1. TaOsAuZn in P4mm, pressurized to 8 GPa: revTPSS density of states N(E) averaged over approximately E_F ± 0.2 eV 0.638 states/eV per atom, average v_F 3.351 10⁵ m/s
2. NbO2 (niobium(IV) oxide) in I41/amd, uniaxial [001] strain of +1.5%: DFT (PBEsol) unit-cell parameter a 3.998 angstrom, c-axis lattice parameter 8.843 angstrom, density ρ 5.871 g/cm3, average nearest-neighbor distance ⟨d_NN⟩ 2.000 angstrom, shortest O nearest-neighbour distance 2.000 angstrom, maximum first-shell bond length around oxygen 2.154 angstrom [measured: unstrained NbO2 (tetragonal, I41/a): density = 5.9 g/cm³ (theoretical density)]
3. In7GaPSb7 in Cm: DFT (PBEsol) density ρ 5.610 g/cm3, average nearest-neighbor distance ⟨d_NN⟩ 2.709 angstrom, unit-cell parameter a 29.54 angstrom, unit-cell parameter b 4.517 angstrom, c-axis lattice parameter 7.825 angstrom, cell angle beta (conventional cell) 95.09 deg
4. InSb (indium monoantimonide), using the GaSb cell parameters: MACE-MPA-0 (machine-learned potential) polycrystalline shear modulus in the Voigt-Reuss-Hill approximation 9.91 GPa, aggregate Young's modulus Y (VRH) 28.70 GPa, elastic stiffness coefficient c11 94.97 GPa, elastic stiffness coefficient c12 88.75 GPa, elastic stiffness coefficient c44 20.42 GPa, Hill-averaged Poisson ratio 0.447 [measured: unstrained InSb (F-43m): shear modulus = 22.1 GPa (isotropic average of measured elastic constants), C11 = 67.2 GPa (single crystal, 298 K, adiabatic), C12 = 36.45 GPa (300 K, ultrasound), Poisson's ratio = 0.298 (isotropic average of measured elastic constants); unstrained InSb (cubic, F-43m): C44 = 30.2 GPa (single crystal, 298 K); unstrained InSb (zincblende, F-43m): Young's modulus = 61.9 GPa (isotropic polycrystal average)]